DFT results

Compound	Space group	Case	Theory	Remark	Result	experiment
hexagonal TaRuCo	P63/mmc, no. 194	-	PBEsol+DMFT	-	computed band gap 0.00 eV	-
rhombohedral Al2B2P3Sb	R3m, no. 160	neutral P vacancy (site 3 of 3), supercell size: 32 atoms, reference: pure elements	r2SCAN meta-GGA	-	formation energy 2.67 eV	-
tetragonal Hf4FeSi	P4/mcc, no. 124	-	GAM	-	density of states within about 0.4 eV of the Fermi level 1.009 states/eV per atom	-
monoclinic Hf5CN4(110) surface	C2/m, no. 12	12.1 Å thick film	r2SCAN meta-GGA	-	surface energy 2.77 J/m²	-
cubic PtIn2	Fm-3m, no. 225	Pt-site Cd, on 1 of 8 sublattice sites	OFR2	-	density of states within about 0.4 eV of the Fermi level 0.409 states/eV per atom	-
antifluorite Na2Se	-	-	HSE06 hybrid DFT	-	computed widest gap near the Fermi level 3.009 eV; computed gap between filled and empty levels 3.009 eV	-
BaLa2ZnO5	I4/mcm	Sr substituting for Ba, 1 in 4	r2SCAN meta-GGA	-	substitution energy 0.26 eV	-
triclinic BaAu11Zn	P-1, no. 2	neutral Au vacancy (next to 10 Au), 26 atoms per supercell	DFT (PBEsol)	-	density of states within about 0.4 eV of the Fermi level 0.279 states/eV per atom	-
okayamalite (Ca2B2SiO7)	-	-	r2SCAN meta-GGA	-	lattice constant a 7.103 Å; lattice constant c 4.806 Å	a = 7.125, c = 4.818 Å (diffraction)
B20 PtAl	P213	Mo substituting for Al, 1 in 16	DFT (PBEsol)	-	density of states within about 0.4 eV of the Fermi level 0.323 states/eV per atom; spin polarisation near the Fermi level 3.64 %; largest spin moment on one atom 0.186 μB	-
rhombohedral BaMo6Te8	R-3, no. 148	-	HSE06 hybrid DFT	doubtful: the average over energy may be far from the value at the Fermi level itself, and can even change the other way	density of states within about 0.4 eV of the Fermi level 0.285 states/eV per atom	-
orthorhombic La2Cu3Ga	Fmmm, no. 69	-	vdW-DF2	-	density of states within about 0.4 eV of the Fermi level 0.868 states/eV per atom	-
monoclinic Ga7P2As5	Cm, no. 8	As-site Ge (site 3 of 5), on 1 of 10 sublattice sites	HSE06 hybrid DFT	doubtful: the cell isn't fully relaxed	computed widest gap near the Fermi level 1.076 eV; computed gap between filled and empty levels 0.000 eV	-
trigonal ScCuS2	P3m1, no. 156	-	DFT (PBEsol)	-	elastic constant C44 31.61 GPa; Poisson's ratio (Hill average) 0.315; longitudinal speed of sound in a polycrystal 6.079 km/s; transverse speed of sound in a polycrystal 3.162 km/s; elastic Debye temperature 405.6 K	-
rhombohedral ordered Hg0.75Zn0.25Se0.5Te0.5	R3m, no. 160	-	MACE-MPA-0 (machine-learned potential)	-	elastic constant C44 12.92 GPa; Poisson's ratio (Hill average) 0.335; longitudinal speed of sound in a polycrystal 2.890 km/s; transverse speed of sound in a polycrystal 1.438 km/s; elastic Debye temperature 151.0 K	-
monoclinic MgPbSSe	C2/m, no. 12	-	r2SCAN meta-GGA	doubtful	electron effective mass 0.32 electron masses	-
monoclinic Y6Ga6SeS2	C2/m, no. 12	-	BEEF-vdW	-	density of states within about 0.4 eV of the Fermi level 0.249 states/eV per atom	-
trigonal Ca2MgHf9N3	P-3m1, no. 164	-	rMS-RPBEl	doubtful: it includes the strain energy of another functional's geometry	formation energy -0.34 eV per atom	-
delafossite CuGaO2	R-3m	V substituting for Ga, 25% V	PBEsol+DMFT	-	largest lasting moment of a d shell in the paramagnet 2.866 μB; largest instantaneous moment of a d shell 2.994 μB	-
ε-FeSi	P213, no. 198	Fe-site Os, on 1 of 16 sublattice sites	PET-OMat-S (machine-learned potential)	-	substitution energy 0.48 eV	-
TaV2Co5	I4/mmm	-	MACE-MPA-0 (machine-learned potential)	-	volume 12.0 Å³ per atom	-
tetragonal AgAlO2	I-42d, no. 122	neutral Ag self-interstitial, supercell size: 32 atoms, reference: pure elements	TM	doubtful: it includes the strain energy of another functional's geometry	formation energy 3.12 eV	-
Ba4Ta2O9	P63/m	-	optB88-vdW	doubtful: it includes the strain energy of another functional's geometry	formation energy -3.36 eV per atom	-
orthorhombic Ir2Si	Pnma, no. 62	Si-site As, on 1 of 8 sublattice sites	HSE06 hybrid DFT	-	substitution energy 2.01 eV	-